Calculated properties

| Formula | Space group | System | Method | Result | experimental value |
|---|---|---|---|---|---|
| Cu6P2S | P-3m1 | - | r2SCAN meta-GGA | D_calc 6.38 g/cm^3; energy relative to the most stable decomposition products 29 meV per atom; cohesive energy (E_coh) 3.80 eV per atom; electronic density of states at the Fermi level N(E_F) 0.37 per eV per atom | - |
| CuSiSe2Cl | Pmn21 | - | r2SCAN+D4 | D_calc 4.10 g/cm^3 | - |
| Mo3Si4 | I4/mmm | - | r2SCAN meta-GGA | E_form -0.41 eV per atom | - |
| Cs2AuF | Pmmm | - | r2SCAN meta-GGA | D_calc 5.76 g/cm^3; energy relative to the most stable decomposition products 25 meV per atom; cohesive energy (E_coh) 3.00 eV per atom | - |
| Nd2Zr2O7 | Fd-3m | - | r2SCAN meta-GGA | static ε_r 33.3 | static permittivity 23.4 (ceramic) |
| Na5BaHg2 | P4/mmm | - | r2SCAN+rVV10 | ħω_p (minimum over directions) 3.80 eV; ω_p (maximum over directions) 4.17 eV; Fermi velocity (RMS average) 6.76 10⁵ m/s; ρ_0λ 22.1 10⁻¹⁶ Ω m²; resistivity–mean free path product along the most favorable axis 20.6 10⁻¹⁶ Ω m²; resistivity × electron MFP, worst axis 25.8 10⁻¹⁶ Ω m² | - |
| Si2ON2 | Pbcn | temperature: 300 | Boltzmann equation in PET-MAD, on a structure that the potential relaxed and DFT didn't | κ_C/(κ_P + κ_C) at 300 K (phonon BTE, ML potential) 1 %; 4-phonon scattering normalised by total scattering for heat-transporting modes at 300 K (phonon Boltzmann equation, MLFF) 6 %; κ-weighted median phonon MFP (MLIP, BTE, 300 K) 168.8 nm | - |
| CdGeN2 | I-42d | - | r2SCAN meta-GGA | static ε_r 11.7 | - |
| Cs2AgLaF6 | Fm-3m | - | r2SCAN meta-GGA | volume per atom 21.3 Å³/atom | - |
| HgGa2Se4 | I-42m | - | DD-r2SCANH with spin-orbit coupling | E_g^dir − E_g (DD-r2SCANH) 0.00 eV | - |
| LiBe3AlS5 | P21 | - | r2SCAN meta-GGA | ion-clamped dielectric constant 4.63; lowest zone-centre optical mode frequency 124 1/cm; maximum phonon frequency ω_max at Γ (with NAC) 645 1/cm; mean wavenumber of the polar vibrational modes 459 1/cm | - |
| Ba2YTaO6 | I4/m | - | DD-r2SCANH with spin-orbit coupling | calculated electronic band gap 5.99 eV | Ba2YTaO6 (Fm-3m): band gap 4.6 eV (powder, diffuse reflectance) |
| alpha-HfNCl | - | - | r2SCAN meta-GGA | ion-clamped dielectric constant 4.66 | - |
| ReAlSi | I4mm | - | r2SCAN meta-GGA | D_calc 9.92 g/cm^3; cohesive energy (E_coh) 5.78 eV per atom | - |
| Rb2MgCdSb2 | P-6m2 | - | r2SCAN+rVV10 | magnetic moment per atom 0.00 μB/atom | - |
| NaHg2InO4 | C2/m | - | r2SCAN+rVV10 | magnetic moment per atom 0.00 μB/atom | - |
| NaBC4O8 | I-42m | - | r2SCAN meta-GGA | E_form -1.51 eV per atom | - |
| HfSiS | P4/nmm | - | isotropic Eliashberg theory in PBEsol | superconducting T_c within the isotropic approximation to Eliashberg theory 0.0 K | - |
| LaCo4Si3P9 | R3 | - | r2SCAN meta-GGA | volume per atom 14.2 Å³/atom | - |
| Be2BrF3 | C2 | - | r2SCAN meta-GGA | Fröhlich coupling constant for electrons 2.00; Fröhlich polaron binding energy for electrons 166.2 meV; Fröhlich α_h 6.48; mode-averaged longitudinal polar-optical phonon energy 81 meV; clamped-ion dielectric constant ε_∞ for polaron modeling 2.13; static relative permittivity ε_s entering the polaron model 4.0 | - |
| monoclinic NaSbS2 | C2/c | - | r2SCAN+rVV10 | D_calc 3.67 g/cm^3; energy relative to the most stable decomposition products -59 meV per atom; cohesive energy (E_coh) 3.33 eV per atom | NaSbS2 (β, NaCl type, high-temperature modification, Fm-3m): density 3.54 g/cm³ (directly measured, not X-ray density) |
| MgS3 | Fdd2 | - | r2SCAN meta-GGA | magnetic moment per atom 0.00 μB/atom | - |
| K3Tl5Cu12Te16 | P4/mmm | - | GGA-PBEsol | E_form -0.21 eV per atom | - |
| ZnInGaSe4 | R3m | - | r2SCAN meta-GGA | D_calc 5.33 g/cm^3; energy relative to the most stable decomposition products 87 meV per atom; cohesive energy (E_coh) 3.08 eV per atom; electronic density of states at the Fermi level N(E_F) 0.01 per eV per atom | - |